First-principles data

Calculations on hcp Y (at a pressure of 1 GPa) with PBEsol yield a lattice parameter along the a axis of 3.563 Å, a c lattice constant of 5.556 Å, a mass density of 4.834 g/cm3, a mean nearest-neighbor separation of 3.457 Å, a minimum first-shell coordination distance d_min of Y of 3.457 Å and a distance from Y to its farthest first-shell neighbor of 3.563 Å. As measured, Y (P63/mmc) at ambient pressure has a = 3.647 Å. As measured, Y (hcp, P63/mmc) at ambient pressure has a density of 4.47 g/cm³ (293 K).

Calculations on Si (at a pressure of 4 GPa) with PBEsol yield a lattice parameter along the a axis of 5.362 Å, a mass density of 2.421 g/cm3, a mean nearest-neighbor separation of 2.322 Å, a minimum first-shell coordination distance d_min of Si of 2.322 Å, a distance from Si to its farthest first-shell neighbor of 2.322 Å and a ΔV/V_0 of -3.844 %. As measured, Si (diamond, Fd-3m) at ambient pressure has a density of 2328 kg/m³, or 2.328 g/cm³ (298 K). As measured, Si (face-centred cubic, Fd-3m) at ambient pressure has a = 5.43 Å.

With PBEsol, we obtain for antiperovskite Sr₃NSb (space group Pm-3m, cubic) (under biaxial strain of +0.8% in the (111) plane) a lattice parameter along the a axis of 5.151 Å, a mass density of 4.843 g/cm3, a mean nearest-neighbor separation of 2.786 Å, a minimum first-shell coordination distance d_min of N of 2.576 Å, a distance from N to its farthest first-shell neighbor of 2.576 Å and a lattice strain perpendicular to the (111) planes of -0.374 %. In experiments on unstrained Sr3NSb (Pm-3m), a = 5.173 Å (Guinier powder XRD).

Calculations on blue gold (AuIn₂) with PBEsol yield a lattice parameter along the a axis of 6.534 Å, a mass density of 10.16 g/cm3, a mean nearest-neighbor separation of 2.829 Å, a minimum first-shell coordination distance d_min of Au of 2.829 Å and a distance from Au to its farthest first-shell neighbor of 2.829 Å. Experimentally, it has a = 6.5 Å (C1 (fluorite or antifluorite type)) and a density of 10.3 g/cm³.

With PBEsol, we obtain for Na3As-type Na₃P (under biaxial strain of +1% in the (0001) plane) a lattice parameter along the a axis of 4.965 Å, a c lattice constant of 8.733 Å, a mass density of 1.781 g/cm3, a mean nearest-neighbor separation of 2.870 Å, a minimum first-shell coordination distance d_min of Na of 2.866 Å and a distance from Na to its farthest first-shell neighbor of 3.231 Å. As measured, unstrained Na3P (Na3As type, P63/mmc) has a = 4.98, c = 8.8 Å. As measured, unstrained Na3P (P63/mmc) has a density of 1.75 g/cm³ (X-ray density).

Calculations on AlB2-type MgB2 (space group P6/mmm) (-1.6% biaxial strain in the (11-20) plane) with PBEsol yield a lattice parameter along the a axis of 3.031 Å, a c lattice constant of 3.436 Å, a mass density of 2.763 g/cm3, a mean nearest-neighbor separation of 1.982 Å, a minimum first-shell coordination distance d_min of Mg of 2.442 Å and a distance from Mg to its farthest first-shell neighbor of 2.466 Å. As measured, unstrained MgB2 (hexagonal, P6/mmm) has a = 3.086, c = 3.522 Å and a density of 2.57 g/cm³ (298 K).

Calculations on tetragonal ZrTi₂NbN₄ (space group P4mm, tetragonal) with PBEsol yield a lattice parameter along the a axis of 3.081 Å, a c lattice constant of 8.685 Å, a mass density of 6.767 g/cm3 and a mean nearest-neighbor separation of 2.103 Å.

Calculations on Ti2CGe MAX phase (space group P63/mmc) (+3% biaxial strain in the (0001) plane) with PBEsol yield a lattice parameter along the a axis of 3.145 Å, a c lattice constant of 12.65 Å, a mass density of 5.529 g/cm3, a mean nearest-neighbor separation of 2.284 Å, a minimum first-shell coordination distance d_min of C of 2.135 Å and a distance from C to its farthest first-shell neighbor of 2.135 Å. Experiment gives unstrained Ti2CGe (H-phase, hexagonal, P63/mmc) a density of 5.64 g/cm³ (X-ray). Experiment gives unstrained Ti2CGe (MAX phase, P63/mmc) a = 3.07, c = 12.93 Å.

Calculations on orthorhombic SrSn (space group Cmcm, orthorhombic) with PBEsol yield a lattice parameter along the a axis of 5.002 Å, a b lattice parameter of 12.01 Å, a c lattice constant of 4.487 Å, a mass density of 5.087 g/cm3 and a mean nearest-neighbor separation of 3.179 Å. As measured, it has a = 5.033, b = 12, c = 4.493 Å (diffraction, on the paper's own axes) and a density of 5.02 g/cm³ (CrB type, X-ray diffraction).

Calculations on cubic Cs₂AgBiBr₆ (space group Fm-3m, cubic) (at a pressure of 6 GPa) with r2SCAN yield a lattice parameter along the a axis of 10.77 Å, a mass density of 5.655 g/cm3, a mean nearest-neighbor separation of 2.880 Å, a minimum first-shell coordination distance d_min of Br of 2.634 Å, a distance from Br to its farthest first-shell neighbor of 2.748 Å and a ΔV/V_0 of -14.48 %. Experimentally, Cs2AgBiBr6 (cubic double perovskite, Fm-3m) at ambient pressure has a = 11.27 Å (single crystal, single-crystal X-ray diffraction).

Calculations on B3 ZnO (at a pressure of 3 GPa) with PBEsol yield a lattice parameter along the a axis of 4.521 Å, a mass density of 5.848 g/cm3, a mean nearest-neighbor separation of 1.958 Å, a minimum first-shell coordination distance d_min of O of 1.958 Å, a distance from O to its farthest first-shell neighbor of 1.958 Å and a ΔV/V_0 of -1.922 %. In the lab, ZnO (P63mc) at ambient pressure shows a density of 5.6 g/cm³ (pigment). In the lab, ZnO (zinc blende, F-43m) at ambient pressure shows a = 4.463 Å.

Calculations on SrGaGeH (space group P3m1) with PBEsol yield a lattice parameter along the a axis of 4.199 Å, a c lattice constant of 4.861 Å, a mass density of 5.168 g/cm3 and a mean nearest-neighbor separation of 2.111 Å.